{"compound": "tetragonal SrCd2PAs", "space_group": "P4mm, No. 99", "system": "Ag incorporated on the Cd sublattice (Ag_Cd), doped with 8.33% silver", "method": "DFT (PBEsol)", "lattice parameter along the a axis [angstrom]": 4.345, "unit cell dimension c [angstrom]": 7.098, "⟨d_NN⟩ (dopant site, 8-fold coordination) [angstrom]": 2.849, "lattice volume change on a per-atom basis [%]": -0.885}
{"compound": "hexagonal ScAl3C3", "space_group": "P6_3/mmc, No. 194", "method": "DFT (PBE)", "lattice parameter along the a axis [angstrom]": 3.361, "unit cell dimension c [angstrom]": 16.79, "experiment": "a = 3.355, c = 16.776 Å"}
{"compound": "GaAl3N3P", "space_group": "P3m1", "method": "DFT (PBE)", "lattice parameter along the a axis [angstrom]": 3.311, "unit cell dimension c [angstrom]": 11.00}
{"compound": "trigonal Cs2PtC2", "space_group": "P-3m1, No. 164", "method": "r2SCAN meta-GGA", "lattice parameter along the a axis [angstrom]": 5.689, "unit cell dimension c [angstrom]": 5.230, "experiment": "a = 5.63, c = 5.229 Å (diffraction)"}
{"compound": "trigonal TaMoSSe3", "space_group": "P3m1, No. 156", "system": "P incorporated on the Se sublattice (P_Se) (site 2 of 3), doped with 8.33% phosphorus", "method": "r2SCAN+D3(BJ)", "lattice parameter along the a axis [angstrom]": 3.346, "unit cell dimension c [angstrom]": 12.69, "⟨d_NN⟩ (dopant site, 3-fold coordination) [angstrom]": 2.444, "lattice volume change on a per-atom basis [%]": -0.615}
{"compound": "monoclinic AlGa2B3N6", "space_group": "Cm, No. 8", "method": "r2SCAN meta-GGA", "lattice parameter along the a axis [angstrom]": 4.985, "lattice constant b [angstrom]": 8.633, "unit cell dimension c [angstrom]": 5.015, "ρ [g/cm^3]": 4.613, "average nearest-neighbor distance ⟨d_NN⟩ [angstrom]": 1.646, "lattice angle β of the conventional cell [degrees]": 109.3}
{"compound": "monoclinic ordered Cd0.25Zn0.75Se", "space_group": "Cm, No. 8", "method": "DFT (PBE)", "lattice parameter along the a axis [angstrom]": 7.143, "lattice constant b [angstrom]": 4.128, "unit cell dimension c [angstrom]": 13.62, "ρ [g/cm^3]": 5.166, "average nearest-neighbor distance ⟨d_NN⟩ [angstrom]": 2.505, "average distance between Cd and its 4 nearest neighbours [angstrom]": 2.635}
{"compound": "monoclinic W9Ge6Si11Sb", "space_group": "Cm, No. 8", "method": "DFT (PBE)", "lattice parameter along the a axis [angstrom]": 8.728, "lattice constant b [angstrom]": 9.881, "unit cell dimension c [angstrom]": 9.897}
{"compound": "orthorhombic SnGeSi2O8", "space_group": "Cmmm, No. 65", "method": "DFT (PBEsol)", "lattice parameter along the a axis [angstrom]": 6.146, "lattice constant b [angstrom]": 6.301, "unit cell dimension c [angstrom]": 5.753}
{"compound": "tetragonal TiNbRu2", "space_group": "P4/mmm, No. 123", "system": "Ag incorporated on the Ti sublattice (Ag_Ti), 25% Ag doping, +1% biaxial strain in the (001) plane", "method": "DFT (PBEsol)", "lattice parameter along the a axis [angstrom]": 4.418, "unit cell dimension c [angstrom]": 3.065, "⟨d_NN⟩ (dopant site, 8-fold coordination) [angstrom]": 2.774, "lattice volume change on a per-atom basis [%]": 0.169}
{"compound": "orthorhombic Cd3ZnSe2Te2", "space_group": "Cmm2, No. 35", "method": "DFT (PBEsol)", "lattice parameter along the a axis [angstrom]": 8.714, "lattice constant b [angstrom]": 8.778, "unit cell dimension c [angstrom]": 6.160, "ρ [g/cm^3]": 5.750, "average nearest-neighbor distance ⟨d_NN⟩ [angstrom]": 2.584, "average distance between Se and its 4 nearest neighbours [angstrom]": 2.614}
{"compound": "tetragonal ScSi2NbO8", "space_group": "I-4m2, No. 119", "method": "r2SCAN meta-GGA", "lattice parameter along the a axis [angstrom]": 6.495, "unit cell dimension c [angstrom]": 5.921}
{"compound": "orthorhombic CdZn4STe4", "space_group": "Imm2, No. 44", "method": "DFT (PBE)", "lattice parameter along the a axis [angstrom]": 4.343, "lattice constant b [angstrom]": 21.54, "unit cell dimension c [angstrom]": 6.131, "ρ [g/cm^3]": 5.305, "average nearest-neighbor distance ⟨d_NN⟩ [angstrom]": 2.571, "separation of the closest pair of atoms [angstrom]": 2.370}
{"compound": "Au2ZnSiO4", "space_group": "P-3m1", "method": "DFT (PBE)", "lattice parameter along the a axis [angstrom]": 2.836, "unit cell dimension c [angstrom]": 16.60}
{"compound": "vacancy-ordered double perovskite rubidium hexachlorostannate", "method": "r2SCAN meta-GGA", "lattice parameter along the a axis [angstrom]": 10.18, "experiment": "a = 10.12 Å (K2PtCl6 type (J11))"}
{"compound": "BC8 silicon", "system": "H at a substitutional site (H_Si), 1 of 32 replaced", "method": "DFT (PBE)", "lattice parameter along the a axis [angstrom]": 6.628, "⟨d_NN⟩ (dopant site, 4-fold coordination) [angstrom]": 2.394, "lattice volume change on a per-atom basis [%]": -1.236}
{"compound": "tetragonal ordered In0.5Ga0.5N", "space_group": "P-4m2, No. 115", "method": "DFT (PBE)", "lattice parameter along the a axis [angstrom]": 3.378, "unit cell dimension c [angstrom]": 4.841}
{"compound": "monoclinic ordered Sn0.2Si0.3Ge0.5", "space_group": "Cm, No. 8", "system": "Al incorporated on the Sn sublattice (Al_Sn) (site 2 of 2), 1 of 6 replaced", "method": "DFT (PBE)", "lattice parameter along the a axis [angstrom]": 7.098, "lattice constant b [angstrom]": 4.105, "unit cell dimension c [angstrom]": 17.07, "⟨d_NN⟩ (dopant site, 4-fold coordination) [angstrom]": 2.475, "lattice volume change on a per-atom basis [%]": -1.802}
{"compound": "rhombohedral ordered KCl0.75Br0.25", "space_group": "R-3m, No. 166", "system": "Sr incorporated on the K sublattice (Sr_K) (next to 6 Cl), biaxial ε_∥ = +1% in (0001) ({111} in cubic indices), 1/16 substitution", "method": "DFT (PBEsol)", "lattice parameter along the a axis [angstrom]": 4.511, "unit cell dimension c [angstrom]": 43.96, "⟨d_NN⟩ (dopant site, 6-fold coordination) [angstrom]": 2.923, "lattice volume change on a per-atom basis [%]": 1.387}
{"compound": "wurtzite zinc oxide", "space_group": "P6_3mc, No. 186", "system": "Cl incorporated on the O sublattice (Cl_O), 1 of 18 replaced", "method": "DFT (PBEsol)", "lattice parameter along the a axis [angstrom]": 3.272, "unit cell dimension c [angstrom]": 5.308, "⟨d_NN⟩ (dopant site, 4-fold coordination) [angstrom]": 2.387, "lattice volume change on a per-atom basis [%]": 3.739}
{"compound": "BN (boron nitride)", "system": "Si incorporated on the N sublattice (Si_N) in a sheet, 1 of 16 replaced", "method": "DFT (PBEsol)", "lattice parameter along the a axis [angstrom]": 2.513, "vertical height h between the lowest and highest atoms [angstrom]": 1.799, "⟨d_NN⟩ (dopant site, 3-fold coordination) [angstrom]": 1.948, "relative change in area per atom [%]": 0.656}
{"compound": "tetragonal HfNi2Si2", "space_group": "I4/mmm, No. 139", "method": "DFT (PBEsol)", "lattice parameter along the a axis [angstrom]": 3.710, "unit cell dimension c [angstrom]": 9.602}
{"compound": "monoclinic In6PAs5", "space_group": "Cm, No. 8", "method": "r2SCAN meta-GGA", "lattice parameter along the a axis [angstrom]": 18.69, "lattice constant b [angstrom]": 4.299, "unit cell dimension c [angstrom]": 8.599}
{"compound": "HfZrSi2O8", "space_group": "I-4m2", "system": "Bi substituting for Si (site 1 of 2), 1 in 6", "method": "DFT (PBEsol)", "lattice parameter along the a axis [angstrom]": 6.613, "unit cell dimension c [angstrom]": 6.129, "⟨d_NN⟩ (dopant site, 4-fold coordination) [angstrom]": 2.054, "lattice volume change on a per-atom basis [%]": 3.296}
{"compound": "monoclinic GeSi2O6", "space_group": "C2, No. 5", "system": "vanadium incorporated on the Ge sublattice, 1 of 4 replaced", "method": "DFT (PBEsol)", "lattice parameter along the a axis [angstrom]": 8.813, "lattice constant b [angstrom]": 4.934, "unit cell dimension c [angstrom]": 5.510, "⟨d_NN⟩ (dopant site, 4-fold coordination) [angstrom]": 1.776, "lattice volume change on a per-atom basis [%]": 1.745}
{"compound": "Nb2SC MAX phase", "space_group": "P6_3/mmc, No. 194", "system": "O incorporated on the C sublattice (O_C), 1 of 8 replaced", "method": "DFT (PBEsol)", "lattice parameter along the a axis [angstrom]": 3.236, "unit cell dimension c [angstrom]": 11.73, "⟨d_NN⟩ (dopant site, 6-fold coordination) [angstrom]": 2.397, "lattice volume change on a per-atom basis [%]": -0.379}
{"compound": "Ge2Si", "space_group": "F222", "system": "P substituting for Si, under -1% of biaxial strain in the (110) plane ({100} on the underlying cubic axes), 1 in 10", "method": "DFT (PBEsol)", "lattice parameter along the a axis [angstrom]": 5.551, "lattice constant b [angstrom]": 5.652, "unit cell dimension c [angstrom]": 16.58, "⟨d_NN⟩ (dopant site, 4-fold coordination) [angstrom]": 2.409, "lattice volume change on a per-atom basis [%]": 0.164}
{"compound": "orthorhombic Ta2C (tantalum hemicarbide)", "space_group": "Pbcn, No. 60", "method": "DFT (PBEsol)", "lattice parameter along the a axis [angstrom]": 4.901, "lattice constant b [angstrom]": 6.207, "unit cell dimension c [angstrom]": 5.365, "ρ [g/cm^3]": 15.22, "average nearest-neighbor distance ⟨d_NN⟩ [angstrom]": 2.161, "separation of the closest pair of atoms [angstrom]": 2.161, "experiment": "Ta2C (P-3m1): density 15.04 g/cm³ (X-ray)"}
{"compound": "rhombohedral Ni4AgCuSn2", "space_group": "R-3m, No. 166", "method": "DFT (PBE)", "lattice parameter along the a axis [angstrom]": 4.302, "unit cell dimension c [angstrom]": 21.20}
{"compound": "tetragonal ordered Hf0.25Zr0.75O2", "space_group": "P-4m2, No. 115", "system": "Y incorporated on the Zr sublattice (Y_Zr) (site 2 of 2), 1 of 12 replaced", "method": "DFT (PBEsol)", "lattice parameter along the a axis [angstrom]": 3.597, "unit cell dimension c [angstrom]": 10.33, "⟨d_NN⟩ (dopant site, 4-fold coordination) [angstrom]": 2.245, "lattice volume change on a per-atom basis [%]": 0.927}
{"compound": "rhombohedral SbI3", "space_group": "R-3", "system": "Pb substituting for Sb, under -0.5% of biaxial strain in the (0001) plane, 1 in 8", "method": "PBE+D3(BJ)", "lattice parameter along the a axis [angstrom]": 7.356, "unit cell dimension c [angstrom]": 20.55, "⟨d_NN⟩ (dopant site, 6-fold coordination) [angstrom]": 3.164, "lattice volume change on a per-atom basis [%]": -0.102}
{"compound": "monoclinic Nb2CN", "space_group": "Pm, No. 6", "method": "r2SCAN meta-GGA", "lattice parameter along the a axis [angstrom]": 6.293, "lattice constant b [angstrom]": 3.147, "unit cell dimension c [angstrom]": 8.934, "lattice angle β of the conventional cell [degrees]": 90.21}